First-principles data

Sr-åkermanite (strontium magnesium disilicate) was studied in r²SCAN, where its V/N equals 14 A^3/atom. Measurements on it find a volume of 13.81 Å³/atom (293 K, diffraction).
Within r²SCAN, Ni2CoTe2 (C2, #5) is found to have a formation energy of 0.0 eV atom⁻¹.
HoIBr2 (C2/m, #12) was studied in r2SCAN+rVV10, where its formation energy equals -2.0 eV atom⁻¹.
Ti2Si3O10 (Fdd2) was studied in r²SCAN, where its r2SCAN high-frequency relative permittivity equals 3.41.
CoNi3Zn2Al2 (P4/mmm) was studied in r²SCAN, where its shear modulus equals 69 GPa and its modulus of elasticity equals 184 GPa.
Within HSE, LiGeBO4 (I2_12_12_1, #24) is found to have a calculated energy gap of 6.0 eV.
Within r²SCAN, CuGaSnS4 (I-4, #82) is found to have a bulk modulus K of 45 GPa.
Al4SiC4 (P63mc) (compare: mixture) was studied in LDA against the same mixture, where its ΔE_LDA vs. competing-phase mixture equals 48 meV atom⁻¹.
LiLu2RuO6 (P2_1/c, #14) was studied in r²SCAN, where its V/N equals 11 A^3/atom.
Cr2MnN (C222_1, #20) (non-spin-polarized) was studied in r²SCAN, where its formation energy equals 0.0 eV atom⁻¹.
Within GGA-PBE, CuB6S3 (R-3, #148) is found to have a V/N of 12 A^3/atom.
Within r2SCAN+U, RbAgMnO3 (P21/m) is found to have a V/N of 16 A^3/atom.
Within GGA-PBEsol, hexagonal Laves phase zirconium dialuminide is found to have a mean linear thermal expansion coefficient at room temperature (full QHA, PBEsol) of 9.9 ppm/K and a degree of compensation of positive thermal expansion by NTE modes at room temperature, calculated with PBEsol of 0.0 %.
Within r²SCAN, MnAu2 (Pnma, #62) is found to have a DOS at the Fermi level of 0.358 per eV per atom.
Within r2SCAN+rVV10, Sn2SiS4 (P2_1/c, #14) is found to have a formation energy of -0.6 eV atom⁻¹.
Within GGA-PBE, TiVCl6 (Pnn2) is found to have a formation energy of -1.5 eV atom⁻¹.